{"formula": "RbClF", "sg": "I4/mmm, No. 139", "case": "(001) facet, film 9.2 angstroms in thickness", "xc": "HSE06", "calculated band gap [eV]": 4.9}
{"formula": "YNiCu", "case": "(110) film, about 9 Å thick (on the ordered crystal's own axes), with Zn for the outermost Cu", "xc": "HSE06", "calculated band gap [eV]": 0.0}
{"formula": "TaW₃Mo₄", "sg": "Immm, No. 71", "case": "(010) facet, film 4.5 angstroms in thickness", "xc": "HSE06", "calculated band gap [eV]": 0.0}
{"formula": "Y₄ScAu₅", "sg": "P4/mmm, No. 123", "case": "(110) facet, film 7.4 angstroms in thickness", "xc": "r2SCAN", "calculated band gap [eV]": 0.0}
{"formula": "Y4Al2O", "case": "(100) film, about 11 Å thick (on the ordered crystal's own axes)", "xc": "HSE06", "calculated band gap [eV]": 0.0}
{"formula": "MoCoNi2Si5", "sg": "I-4m2", "case": "(100) surface, 3.8 Å film", "xc": "LDA", "calculated band gap [eV]": 0.0}
{"formula": "MgCdZn₃Te₅", "sg": "Cm, No. 8", "xc": "HSE06", "calculated band gap [eV]": 2.1}
{"formula": "Ga₅P₃As₂", "sg": "Imm2, No. 44", "xc": "HSE06", "calculated band gap [eV]": 2.0, "experiment": "GaAs0.4P0.6 (alloy, F-43m): band gap 2.1 eV (300 K)"}
{"formula": "Y₆MnSn₂", "sg": "P6̄2m, No. 189", "case": "(101̄0) facet, film 14.0 angstroms in thickness", "xc": "optB88-vdW", "calculated band gap [eV]": 0.0}
{"formula": "Y₃RuAl₃Sn₂", "sg": "P6̄2m, No. 189", "case": "(101̄0) facet, film 12.4 angstroms in thickness", "xc": "HSE03", "calculated band gap [eV]": 0.0}
{"formula": "IrSiTe", "sg": "P2₁/c, No. 14", "case": "(001) facet, film 8.7 angstroms in thickness", "xc": "LAK", "calculated band gap [eV]": 0.0}
{"formula": "HfGe₂BiO₈", "case": "(100)-oriented film, thickness t ≈ 10 Å", "xc": "HISS", "calculated band gap [eV]": 0.0}